DFT results

We ran r2SCAN+rVV10, against HSE06's band edges on interstitial hydrogen (H$_{\mathrm{i}}$) in Ag$_2$ZrTe$_3$ [C2/m, monoclinic] and found that its distance of the deepest charge transition level from the closer band edge is 0.32 eV, its donor depth below E$_c$ is 0.57 eV, its acceptor level above the VBM is 0.32 eV and its defect formation energy of interstitial hydrogen in the +1 charge state for E$_F$ at the top of the valence band is 1.32 eV.
We ran r2SCAN+rVV10 on Ca$_4$N$_2$S [Cmcm, orthorhombic] and found that its enthalpy of formation is -1.42 eV per atom.
When Sc$_3$Rh$_2$Ga$_9$ [Immm, orthorhombic] is calculated with DFT (r2SCAN), the bulk modulus K is 116 GPa.
We ran DFT (r2SCAN) on NiIrO$_4$ [Cmmm, orthorhombic] and found that its total magnetic moment per atom is 0.00 μ_B/atom.
When the Ni$_{12}$CuGe$_3$ (114) surface [P4/mmm, tetragonal] is calculated with DFT (r2SCAN), the surface energy γ is 1.79 J/m2.
We ran G₀W₀@r2SCAN (with r2SCAN's spin-orbit coupling added) on Ag$_4$Bi$_2$O$_5$ [Pnna, orthorhombic] and found that its minimum vertical band gap from one-shot GW with spin-orbit coupling is 2.73 eV and its theoretical E$_g$,dir − E$_g$ (G0W0+SOC) is 0.03 eV.
When the Hf$_6$CoGa$_2$ (11$\bar{2}$0) surface [P$\bar{6}$2m, hexagonal] is calculated with DFT (r2SCAN) (remark: on the first side of (11−20), next to Hf), the r2SCAN H$_2$* dissociation barrier is 0.06 eV, the final-state energy for H$_2$ dissociation onto adjacent sites (r2SCAN) is -2.53 eV and the r2SCAN transition-state energy for H$_2$ dissociation is -0.37 eV.
When Mg$_2$HgCdSe$_4$ [I$\bar{4}$2m, tetragonal] is calculated with DFT (r2SCAN), the mass density is 5.08 g/cc, the energy relative to competing phases is 12 meV/atom and the crystal binding energy relative to isolated atoms is 2.86 eV per atom.
We ran HSE06 with spin-orbit coupling where it matters, over all directions on TlPaO$_3$ [Pm$\bar{3}$m, cubic] and found that its electron effective mass is 1.37 m_0.
When the (102) surface of Sr5Bi2O2 [P4/mmm] is calculated with DFT (r2SCAN), the surface energy γ is 0.67 J/m2.
We ran r2SCAN+rVV10 on Rb$_2$Te$_5$ [C2/m, monoclinic] and found that its mass density is 4.91 g/cc, its energy relative to competing phases is -21 meV/atom and its crystal binding energy relative to isolated atoms is 2.65 eV per atom.
We ran hybrid DFT (HSE06) on Pb$_{31}$MoSe$_{32}$ [I4/mmm, tetragonal] and found that its theoretical bandgap is 0.00 eV.
We ran r2SCAN+rVV10 on the kesterite Cu$_2$ZnGeTe$_4$ (112) surface and found that its surface energy γ is 0.53 J/m2.
We ran DFT (r2SCAN) on MnGa2S4 [I-4] and found that its site magnetic moment (max.) is 4.21 μB, its saturation magnetisation μ_0M_s is 0.00 T and its energy of the lowest non-ferromagnetic order relative to the ferromagnetic state is -7 meV per magnetic atom.
We ran DFT (r2SCAN) on BeGeAs$_2$ [I$\bar{4}$2d, tetragonal] and found that its mass density is 4.85 g/cc, its energy relative to competing phases is -65 meV/atom and its crystal binding energy relative to isolated atoms is 3.59 eV per atom.
When NaGdF$_4$ [P1, triclinic] is calculated with DFT (r2SCAN), the cell volume per atom is 12.5 A^3/atom.
When Cd31Be8NbTe40 [P1] is calculated with r2SCAN+rVV10, the bulk modulus K is 45 GPa.
We ran DFT (PBEsol) on the (103) surface of SrAg2Au [I4/mmm] and found that its surface energy γ is 0.40 J/m2.
We ran DFT (r2SCAN) on Zr$_5$Si$_4$ [P4$_1$2$_1$2, tetragonal] and found that its total magnetic moment per atom is 0.00 μ_B/atom.
When ErMn$_2$Ge$_2$ [I4/mmm, tetragonal] is calculated with r2SCAN+rVV10 (remark: 4f moments left out), the site magnetic moment (max.) is 3.45 μB, the saturation magnetisation μ_0M_s is 0.00 T, the magnitude of the spin polarisation P at the Fermi energy is 0.00 % and the energy of the lowest non-ferromagnetic order relative to the ferromagnetic state is -51 meV per magnetic atom. Experiment gives ErMn2Ge2 (I4/mmm) an ordered moment of 6.81 μB (polycrystal, for Er, 1.8 K, neutron powder diffraction).
We ran r2SCANh on Sc$_4$C$_3$ [I$\bar{4}$3d, cubic] and found that its theoretical bandgap is 1.04 eV.
We ran r2SCAN+rVV10 on SrBi$_2$Se$_4$ [R$\bar{3}$m, rhombohedral] and found that its degree of elongation of the equilibrium particle shape is 1, its Wulff shape flatness is 3.312, its largest {hkl} Wulff area fraction is 61 %, its surface energy weighted by Wulff facet area fractions is 0.29 J/m2, its formation energy at a particle size of 5 nm is -0.875 eV per atom and its sphericity of the Wulff shape is 0.72.
When TbGa3(BO3)4 [R32] is calculated with DFT (r2SCAN), the enthalpy of formation is -2.60 eV per atom.
When the FeCo$_6$Ga$_5$ (010) surface [Cmmm, orthorhombic] is calculated with RPBE, the N adsorption energy (RPBE) is 0.68 eV.
When WMo$_3$Se$_8$ [P$\bar{6}$m2, hexagonal] is calculated with hybrid DFT (HSE06), the theoretical bandgap is 1.33 eV.
We ran DFT (r2SCAN) on MgPd$_5$Te [P4/mmm, tetragonal] and found that its enthalpy of formation is -0.47 eV per atom.
We ran DFT (r2SCAN) on a neutral vacant oxygen site (Vac$_{\mathrm{O}}$) in Ba$_3$Nb$_5$O$_{15}$ [P4/mbm, tetragonal] and found that its net moment change per monovacancy (ΔM$_{vac}$) is 0.00 μB.
We ran r2SCAN+rVV10 on TaTeS [P3m1, trigonal] and found that its total magnetic moment per atom is 0.00 μ_B/atom.
When Bi4GeSe7 [P-3m1] is calculated with r2SCAN+rVV10, the mass density is 7.25 g/cc, the energy relative to competing phases is 16 meV/atom and the crystal binding energy relative to isolated atoms is 3.15 eV per atom.
We ran the study of doping limits (r2SCAN+rVV10, against HSE06's band edges) on TaI$_2$Cl$_2$ [Immm, orthorhombic] and found that its E$_{CBM}$ − E$_{pin}$ for n-type doping is -0.19 eV.
We ran r2SCAN+rVV10 on Ca$_3$As$_4$ [Fdd2, orthorhombic] and found that its mass density is 4.08 g/cc, its energy relative to competing phases is 3 meV/atom and its crystal binding energy relative to isolated atoms is 3.82 eV per atom.
We ran r2SCAN+rVV10 on the (121) surface of PrVO3 [Pnma] (remark: 4f levels left out) and found that its depth of the conduction band minimum below the vacuum level in semilocal DFT is 3.32 eV and its ionization energy (IE) calculated with a semilocal XC functional is 3.78 eV.